Simulation summary

formula	symmetry	case	theory	remark	result	lab value
Ba2CaAs2 (barium calcium arsenide)	#36	(001) plane strained biaxially by +3.6%, remaining dimensions unchanged	GGA-PBEsol	-	calculated band gap 1.00 eV	-
GeSnS2Se2	-	two-dimensional structure, uniaxially strained by +1.2% along a shortest lattice vector	r²SCAN	-	calculated band gap 0.73 eV	-
rhombohedral Sb	R-3m	-1% biaxial strain in the (0001) plane	GGA-PBE	-	wavenumber of the lowest-lying optical phonon at the Brillouin zone centre (negative if imaginary) 110.8 cm-1	-
BaPbHf2O6	P4/mmm	-	GGA-PBEsol	-	a-axis length 4.127 angstrom; c 8.251 angstrom; mass density 9.422 g/cm³; mean nearest-neighbor separation 2.230 angstrom	-
InGaSeTe	Fmmm	+2.25% biaxial strain in the (001) plane, other dimensions held	r²SCAN	doubtful: the gap is so narrow that the bands may be crossed or inverted	calculated min. direct gap 0.114 eV	-
Hg2SnSe2Te	#156	at a pressure of 1.5 GPa	PET-MAD-S 1.6 (machine-learned potential)	-	V/N 25.6 Å³ per atom	-
WCrO6	Pmm2	-	r²SCAN	-	electronic density of states near the Fermi level (within about 0.2 eV) 0.160 states/eV per atom	-
BaNbMnBi2	I-4m2	-	MS2	-	electronic density of states near the Fermi level (within about 0.2 eV) 0.494 states/eV per atom; electron spin polarization in an energy window around E_F -56.70 %; largest single-site spin moment (m_max) 3.534 μ_B	-
B1 lithium bromide	-	-	r²SCAN	-	V/N 20.7 Å³ per atom	volume 20.81 Å³/atom (diffraction)
TaOSe	#65	-	GGA-PBEsol	-	electronic density of states near the Fermi level (within about 0.2 eV) 0.512 states/eV per atom	-
Sr2HfSnO6 (strontium hafnium tin oxide)	#225	-	GGA-PBE	-	mass density 6.736 g/cm³; mean nearest-neighbor separation 2.232 angstrom; a-axis length 8.245 angstrom; mean bond length between the Hf site and its 6 nearest neighbours 2.060 angstrom	-
Ir4SiGe	P-6m2	-	GGA-PBE	-	V/N 14.3 Å³ per atom	-
Lu2ScAlO6 (lutetium scandium aluminum oxide)	#87	at a pressure of 4 GPa	GGA-PBEsol	-	calculated min. direct gap 3.586 eV	-
VSnS2Se2	#164	-	WC	-	net magnetization 0.19 μB/atom	-
intermetallic TiCo2Hg	#225	with the lattice vectors of TiCo2Sn	r²SCAN	doubtful	net magnetization 0.52 μB/atom	-
tetragonal perovskite monostrontium ruthenate	#140	[100] axis strained uniaxially by -2.4%	GGA-PBEsol	-	V/N 11.8 Å³ per atom	unstrained SrRuO3 (Pnma): volume 12.08 Å³/atom (diffraction)